DFT results

With r²SCAN, we obtain for α-CdSO4 in Pmn21, orthorhombic (at 8 GPa) a Debye characteristic temperature from elastic data of 397.4 K.
With r²SCAN+D3(BJ), we obtain for Hf3Te2 in I4/mmm, tetragonal (+3% uniaxial strain along [100]) a c of 18.11 Å, a mass density of 10.54 g/cm3, a ⟨dNN⟩ of 2.945 Å, a shortest Hf–neighbor distance in the first coordination shell of 2.931 Å, a maximum first-shell Hf–neighbour separation r_max of 3.793 Å and a mean transverse normal strain of -0.995 %. Measurements on unstrained Hf3Te2 (I4/mmm) find a = 3.684, c = 17.901 Å (cell quoted from ICSD entry 75936).
Calculations on ordered In0.25Al0.75As0.5Sb0.5 in R3m, rhombohedral (on the lattice of InAl3P2Sb2) with HSE06 (remark: without LO-TO splitting) yield a highest Γ-point phonon frequency of 386 cm-1.
With SCAN, we obtain for W2Re2TeSSe6 in Pm a theoretical band gap Eg of 0.00 eV.
With PBEsol, we obtain for Fe2GaC in C2/m (remark: not the ground state; doubtful: it relaxed to a cell whose proportions differ from the given one's by over 8%) a density of states within about 0.2 eV of the Fermi energy of 0.707 states/eV per atom, an average band velocity magnitude at EF of 1.699 10⁵ m/s, a spin polarization near the Fermi level of -24.54 %, an isotropic shear modulus μ (Hill approximation) of 58.32 GPa, an isotropic Young's modulus in the Voigt–Reuss–Hill (VRH) scheme of 159.5 GPa and an elastic constant C11 of 274.3 GPa.
Calculations on Sr4PbS5 in I4/mmm, tetragonal with WC yield an E_f of -2.02 eV atom⁻¹.
Calculations on InGa5P4As2 in P3m1, trigonal (on the lattice of InAl5P4As2) with PBEsol yield a lowest optical phonon frequency at Γ (imaginary shown as negative) of 35.95 cm-1.
Calculations on YFe2GeSi in I4mm, tetragonal (+0.75% biaxial strain in the (001) plane) with r²SCAN (remark: doubtful: it relaxed to a cell whose proportions differ from the given one's by over 8%; without LO-TO splitting) yield a highest Γ-point phonon frequency of 373 cm-1.
With LDA, we obtain for 27R-SiC (+1.6% biaxial strain in the (0001) plane) a theoretical band gap Eg of 1.90 eV. Experimentally, unstrained SiC (6H, P63mc) has a band gap of 3.03 eV.
Calculations on La3O4I in P4/mmm, tetragonal with r²SCAN yield a lowest optical phonon frequency at Γ (imaginary shown as negative) of 40.11 cm-1, a mean high-frequency relative permittivity of 4.329, a n∞ (orientational average) of 2.081 and a birefringence Δn (ne − no) of -0.146.
With HSE06, we obtain for Sc2Pd3Sn2 in R3m, rhombohedral a cell volume per atom of 19.2 A^3/atom.
Calculations on Y2Co2Ga in Immm, orthorhombic with r²SCAN (remark: without LO-TO splitting) yield a highest Γ-point phonon frequency of 200 cm-1.
Calculations on Ta2Li in P21/m, monoclinic (on the lattice of Ta2Cu) with r²SCAN yield a lowest optical phonon frequency at Γ (imaginary shown as negative) of 56.23 cm-1.
With TM, we obtain for SrIrZnGa in R3m, rhombohedral (remark: doubtful: it includes the strain energy of another functional's geometry) an E_f of -0.29 eV atom⁻¹.
With HSE06, we obtain for AgTlI2 in I4/mcm, tetragonal (at 4 GPa) a relative change in volume ΔV/V0 of -14.29 %.
With LMBJ, we obtain for LaHS2 in P21/m, monoclinic a theoretical band gap Eg of 3.12 eV.